Simulation summary

PBE0 run on NaPO2F2 in Pnma finished: net magnetic moment μ = 0.0 Bohr magnetons per atom
RPBE run on Be2PdS3 in P42/mmc, compare: mixture finished: DFT-RPBE band gap energy E_g = 1.04 eV
r²SCAN+rVV10 run on NpSe2 in Immm finished: ΔE_f = -1.6 eV/atom
PBEsol+DMFT at 600 K with a fixed double counting run on Sc2MnGa6 in Fm-3m, double counting: fixed, kelvin: 600 finished: relative DMFT spectral weight of the magnetic ions at the poorer gap edge (taken as 0 for no gap or a gap set by a wide band) = 0.0 %
r²SCAN+rVV10 run on ordered Ga0.5Al0.5N in P3m1 finished: atomic volume = 11 Å³/atom
r2SCAN run on La2NiTiO6 in P21/c finished: maximum atomic magnetic moment μ_max = 1.63 μ_B, saturation magnetization = 0.00 T, energy gain of the FM state over the most stable alternative spin configuration = -11 meV per magnetic atom [expt.: ordered moment = 2.05 μB (for Ni, 1.5 K, neutron powder diffraction)]
r²SCAN+U run on Fr2NaMnO4 in P21/m finished: energy cost of O2 loss = 5.27 eV per molecule, first-step weight loss due to O2 release = 2.7 %
r²SCAN+U run on Na4NiTaO6 in C2 (remark: the magnetic order is undecided) finished: net magnetic moment μ = 0.0 Bohr magnetons per atom